{"formula": "Zn2Ga", "sg": "P-3m1", "xc": "DFT-LDA", "formation energy from the elements [eV per atom]": 0.04}
{"formula": "Zn₃S₂Se", "sg": "P31m", "xc": "DFT-LDA", "remark": "doubtful: it includes the strain energy of another functional's geometry", "formation energy from the elements [eV per atom]": -0.84}
{"formula": "Ga₄AlN₄As", "sg": "R3m", "xc": "PET-OMAD-S (machine-learned potential)", "formation energy from the elements [eV per atom]": -0.48}
{"formula": "Si2GeGa", "sg": "Cm", "xc": "LAK", "formation energy from the elements [eV per atom]": 0.35}
{"formula": "NaLiZnPbSe₄", "sg": "Pc", "xc": "PBEsol+D3(BJ)", "formation energy from the elements [eV per atom]": -0.56}
{"formula": "silver thallium telluride (AgTlTe)", "sg": "Cmcm", "xc": "MACE-MPA-0 (machine-learned potential)", "remark": "doubtful: it relaxed to a cell whose proportions differ from the given one's by over 8%", "formation energy from the elements [eV per atom]": -0.23, "lab value": "AgTlTe (Pnma): formation enthalpy -62.8 kJ/mol (298 K, EMF)"}
{"formula": "BaSrCa2Cu", "sg": "P4/mmm", "xc": "HSE06 hybrid DFT", "remark": "doubtful: it includes the strain energy of another functional's geometry", "formation energy from the elements [eV per atom]": 0.00}
{"formula": "ordered Ga₀.₂₅Al₀.₂₅In₀.₅N", "sg": "Pc", "xc": "r2SCAN meta-GGA", "formation energy from the elements [eV per atom]": -0.61}
{"formula": "PtSSe", "sg": "P3̄m1", "xc": "HSE06+D3(BJ)", "remark": "doubtful: it relaxed to a cell whose proportions differ from the given one's by over 8%", "formation energy from the elements [eV per atom]": -0.49}
{"formula": "MgAl2Se4", "sg": "I-42m", "xc": "HSE06 hybrid DFT", "remark": "doubtful: it includes the strain energy of another functional's geometry", "formation energy from the elements [eV per atom]": -1.13}
{"formula": "lanthanum gold antimonide (La₂Au₃Sb)", "sg": "Pmm2", "xc": "MACE-MPA-0 (machine-learned potential)", "formation energy from the elements [eV per atom]": -0.86}
{"formula": "ScZnAlO4", "sg": "R3m", "xc": "rVV10", "formation energy from the elements [eV per atom]": -2.95}